{"formula": "IrLaP", "sg": "I4_1md", "xc": "PBEsol", "phonon-limited resistivity at 300 K along the best direction [μΩ cm]": 113.38, "ratio of the highest to the lowest resistivity by direction": 1.02, "resistivity at 300 K of a square wire 8 nm wide [μΩ cm]": 130.5}
{"formula": "LaNi", "sg": "Cmcm", "xc": "r²SCAN", "phonon-limited resistivity at 300 K along the best direction [μΩ cm]": 31.48, "ratio of the highest to the lowest resistivity by direction": 2.63, "phonon-limited resistivity at 77 K by Ziman's formula in r2SCAN [μΩ cm]": 9.62, "rise of the phonon-limited resistivity with temperature at 300 K in r2SCAN [% per K]": 0.34, "Drude lifetime of the electrons at 300 K in r2SCAN [fs]": 5.5, "plasma energy in r2SCAN [eV]": 4.52}
{"formula": "Zr2CaN3", "sg": "Immm", "xc": "PBEsol", "phonon-limited resistivity at 300 K along the best direction [μΩ cm]": 21.91, "ratio of the highest to the lowest resistivity by direction": 1.11, "phonon-limited resistivity at 77 K by Ziman's formula [μΩ cm]": 1.49, "rise of the phonon-limited resistivity with temperature at 300 K [% per K]": 0.46, "Drude lifetime of the electrons at 300 K [fs]": 8.5, "plasma energy in PBEsol [eV]": 5.04}
{"formula": "Mg2Rh", "sg": "I4/mmm", "xc": "PBEsol", "phonon-limited resistivity at 300 K along the best direction [μΩ cm]": 5.33, "ratio of the highest to the lowest resistivity by direction": 1.34, "resistivity at 300 K of a square wire 8 nm wide [μΩ cm]": 18.2}
{"formula": "AlLaSi", "sg": "P6_3/mmc", "experiment": "AlLaSi (I41md): plasma energy = 1.49 eV (single crystal, 295 K, infrared reflectivity)", "xc": "PBEsol", "phonon-limited resistivity at 300 K along the best direction [μΩ cm]": 25.37, "ratio of the highest to the lowest resistivity by direction": 1.57, "phonon-limited resistivity at 77 K by Ziman's formula [μΩ cm]": 4.02, "rise of the phonon-limited resistivity with temperature at 300 K [% per K]": 0.38, "Drude lifetime of the electrons at 300 K [fs]": 26.9, "plasma energy in PBEsol [eV]": 2.51}
{"formula": "V2CAs", "sg": "P6_3/mmc", "xc": "PBEsol", "phonon-limited resistivity at 300 K along the best direction [μΩ cm]": 20.93, "ratio of the highest to the lowest resistivity by direction": 1.57, "phonon-limited resistivity at 77 K by Ziman's formula [μΩ cm]": 2.01, "rise of the phonon-limited resistivity with temperature at 300 K [% per K]": 0.43, "Drude lifetime of the electrons at 300 K [fs]": 10.1, "plasma energy in PBEsol [eV]": 4.19}
{"formula": "NiYPO", "sg": "P4/nmm", "xc": "PBEsol", "phonon-limited resistivity at 300 K along the best direction [μΩ cm]": 19.35, "ratio of the highest to the lowest resistivity by direction": 71.95, "resistivity at 300 K of a square wire 8 nm wide [μΩ cm]": 27.4}
{"formula": "IrLu2H2", "sg": "I4/mmm", "xc": "PBEsol", "phonon-limited resistivity at 300 K along the best direction [μΩ cm]": 8.25, "ratio of the highest to the lowest resistivity by direction": 1.27, "phonon-limited resistivity at 77 K by Ziman's formula [μΩ cm]": 1.61, "rise of the phonon-limited resistivity with temperature at 300 K [% per K]": 0.386, "Drude lifetime of the electrons at 300 K [fs]": 29.3, "plasma energy in PBEsol [eV]": 4.33}
{"formula": "Ga4Cu2NbTi", "sg": "I4/mmm", "xc": "PBEsol", "phonon-limited resistivity at 300 K along the best direction [μΩ cm]": 9.94, "ratio of the highest to the lowest resistivity by direction": 1.26, "phonon-limited resistivity at 77 K by Ziman's formula [μΩ cm]": 1.59, "rise of the phonon-limited resistivity with temperature at 300 K [% per K]": 0.37, "Drude lifetime of the electrons at 300 K [fs]": 18.1, "plasma energy in PBEsol [eV]": 4.84}
{"formula": "Ru2CaP2", "sg": "I4/mmm", "xc": "PBEsol", "phonon-limited resistivity at 300 K along the best direction [μΩ cm]": 12.44, "ratio of the highest to the lowest resistivity by direction": 1.43, "phonon-limited resistivity at 77 K by Ziman's formula [μΩ cm]": 1.85, "rise of the phonon-limited resistivity with temperature at 300 K [% per K]": 0.39, "Drude lifetime of the electrons at 300 K [fs]": 17.6, "plasma energy in PBEsol [eV]": 4.22}
{"formula": "Y2GaSn3", "sg": "Amm2", "xc": "r²SCAN", "phonon-limited resistivity at 300 K along the best direction [μΩ cm]": 20.68, "ratio of the highest to the lowest resistivity by direction": 2.15, "phonon-limited resistivity at 77 K by Ziman's formula in r2SCAN [μΩ cm]": 5.35, "rise of the phonon-limited resistivity with temperature at 300 K in r2SCAN [% per K]": 0.346, "Drude lifetime of the electrons at 300 K in r2SCAN [fs]": 6.3, "plasma energy in r2SCAN [eV]": 5.41}
{"formula": "Sc2OsIn", "sg": "P4/mmm", "xc": "r²SCAN", "phonon-limited resistivity at 300 K along the best direction [μΩ cm]": 8.71, "ratio of the highest to the lowest resistivity by direction": 2.45, "phonon-limited resistivity at 77 K by Ziman's formula in r2SCAN [μΩ cm]": 2.36, "rise of the phonon-limited resistivity with temperature at 300 K in r2SCAN [% per K]": 0.36, "Drude lifetime of the electrons at 300 K in r2SCAN [fs]": 19.5, "plasma energy in r2SCAN [eV]": 4.17}